Simulation summary

Formula  Space group  experiment  Functional  Volume [Å³/atom]
monoclinic Al2As6Ga3In  Cm, No. 8  -  MACE-MPA-0 (machine-learned potential)  24.5
orthorhombic AlNi2Y2  Immm, No. 71  -  DFT-PBEsol  18.2
PtPd2NiSiGe3  Pm  -  DFT-PBEsol  14.9
monoclinic ordered In0.5Al1.5O3  Cm, No. 8  -  DFT-PBEsol  10.6
orthorhombic GeMg6SiSn  Imm2, No. 44  -  PET-OMAD-S (machine-learned potential)  22.6
PtCuAl3  P3m1  -  PET-MAD-S 1.6 (machine-learned potential)  15.4
zinc-blende AlP  F-43m  -  DFT-PBE  20.9
w-BN  P6_3mc, No. 186  BN (F-43m): volume = 5.91 Å³/atom (diffraction)  MACE-MPA-0 (machine-learned potential)  5.9